First-principles data

Formula  Symmetry  Case  Method  Remark  Result  measured
trigonal Re2Pt2Se5Te3  P3m1  -  r²SCAN+D3(BJ)  doubtful  maximum atom-resolved spin moment 0.787 Bohr magnetons  -
monoclinic CrIBr2  C2  spins ferromagnetic  HSE12  -  maximum atom-resolved spin moment 3.112 Bohr magnetons  -
monoclinic BiGdSO2  Cm  -  HSE06 hybrid DFT  -  maximum atom-resolved spin moment 6.847 Bohr magnetons  -
monoclinic perovskite bismuth manganese trioxide  C2/c  spins alternating (100) planes  r2SCAN meta-GGA  -  maximum atom-resolved spin moment 4.420 Bohr magnetons; energy relative to the FM-initialized state 127.7 meV per Mn atom  BiMnO3 (monoclinic perovskite, C2): ordered moment 3.2 μB (for Mn, 20 K, neutron powder diffraction)
orthorhombic CuK2C2O6  Fdd2  at 6 GPa  HISS  -  maximum atom-resolved spin moment 0.775 Bohr magnetons  -
triclinic CuS2O7  P-1  on the lattice of CdS2O7  HSE06 hybrid DFT  -  maximum atom-resolved spin moment 0.836 Bohr magnetons  -
cubic GaMo4Te4Se4  F-43m  -  DFT-LDA  doubtful: the smearing may have much effect on the result  maximum atom-resolved spin moment 0.000 Bohr magnetons  -
monoclinic CrCsAs2S7  C2  -  DFT-LDA  not the ground state  maximum atom-resolved spin moment 2.873 Bohr magnetons  -
rhombohedral VSe2 (vanadium(IV) selenide)  R3m  at 0.5 GPa  HSE06+D3(BJ)  -  maximum atom-resolved spin moment 1.258 Bohr magnetons  -
monoclinic Pb2MnWO6 (lead manganese tungstate)  C2/m  spins parallel  DFT (PBEsol)  -  maximum atom-resolved spin moment 4.338 Bohr magnetons  -
triclinic C14H22CuN4  P-1  -  SOGGA11  -  maximum atom-resolved spin moment 0.565 Bohr magnetons  -
trigonal Mn2HfCa3O9  P-3m1  -  DFT (PBEsol)  -  maximum atom-resolved spin moment 2.532 Bohr magnetons  -
orthorhombic VWNb2O8  Cmmm  -  r²SCAN+rVV10  not the ground state; doubtful: the result may have an error that comes from the set-up or the analysis  maximum atom-resolved spin moment 1.743 Bohr magnetons  -
monoclinic FeCsI2Br  C2/m  spins parallel  HSE06 hybrid DFT  -  maximum atom-resolved spin moment 3.506 Bohr magnetons  -
orthorhombic NiPtPdMn  Pmmm  on the lattice of MnCoPtNi  DFT (PBEsol)  -  maximum atom-resolved spin moment 3.195 Bohr magnetons  -
orthorhombic ErSeBr  Pmmn  -  PBEsol+D3  not the ground state  maximum atom-resolved spin moment 2.874 Bohr magnetons  -
rhombohedral GaRuCl6  R-3  +3% biaxial strain in the (0001) plane, other dimensions held  HSE06 hybrid DFT  -  maximum atom-resolved spin moment 0.818 Bohr magnetons; strain energy per atom 9.011 meV per atom; direction-averaged in-plane stress σip (positive for tension) 2.100 GPa  -
rhombohedral AlCr2ScO6  R3  +1.6% uniaxial strain along [0001]  PBEsol+U  -  maximum atom-resolved spin moment 2.933 Bohr magnetons  -
SrPbLa2CoTe2O12  R3  on the lattice of BaSrLa2CoTe2O12  r2SCAN meta-GGA  -  maximum atom-resolved spin moment 2.643 Bohr magnetons  -
2H delafossite copper(I) chromite  -  +1.5% biaxial strain in the (0001) plane  HSE06 hybrid DFT  -  maximum atom-resolved spin moment 2.904 Bohr magnetons  unstrained CuCrO2 (R-3m): ordered moment 2.8 μB (single crystal, for Cr, 5 K, neutron diffraction)
orthorhombic NiZnO2  Pmmm  -  MN15  -  maximum atom-resolved spin moment 1.600 Bohr magnetons  -
triclinic CuZrF6 (copper(II) hexafluorozirconate)  P-1  -  DFT (PBEsol)  -  maximum atom-resolved spin moment 0.762 Bohr magnetons  -
CaFeTeO6  P312  spins up-up-down  r2SCAN meta-GGA  -  maximum atom-resolved spin moment 1.818 Bohr magnetons  -
triclinic CrGe2F6  P-1  -  rev-vdW-DF2  -  maximum atom-resolved spin moment 3.671 Bohr magnetons  -
trigonal Ni2ZnBr6  P-31m  on the lattice of CdNi2Br6  SCAN  -  maximum atom-resolved spin moment 1.558 Bohr magnetons  -
trigonal iron thiogallate  -  spins ferromagnetic  HSE06 hybrid DFT  -  maximum atom-resolved spin moment 3.553 Bohr magnetons  -
trigonal VW3S2Se4Te2  P3m1  -  r²SCAN+D3(BJ)  -  maximum atom-resolved spin moment 1.077 Bohr magnetons  -
DyCu2Si2  I4/mmm  -1% uniaxial strain along [001]  PBEsol+SOC  -  maximum atom-resolved spin moment 4.564 Bohr magnetons  unstrained DyCu2Si2 (I4/mmm): ordered moment 8.2 μB (for Dy, neutron powder diffraction)
triclinic Cd2NiC10N4O8H14Cl4  P-1  -  PBEsol+SOC  -  maximum atom-resolved spin moment 1.557 Bohr magnetons; maximum absolute m_orb over all atomic sites 0.125 Bohr magnetons  -
PrNi5  P6/mmm  +1.6% biaxial strain in the (0001) plane  PBEsol+SOC  doubtful  maximum atom-resolved spin moment 1.657 Bohr magnetons  -
trigonal Fe2Si (diiron silicide)  P-3m1  spins alternating (11-20) planes  PBEsol+SOC  doubtful: a label or description may not fit the structure that was computed  maximum atom-resolved spin moment 2.525 Bohr magnetons; total energy with respect to the ferromagnetically initialised solution 42.02 meV per Fe atom  -
monoclinic PtVS4  Cm  spins 120° spiral  rev-vdW-DF2  -  maximum atom-resolved spin moment 0.626 Bohr magnetons; energy relative to the ferromagnetically initialized solution 31.19 meV per V atom  -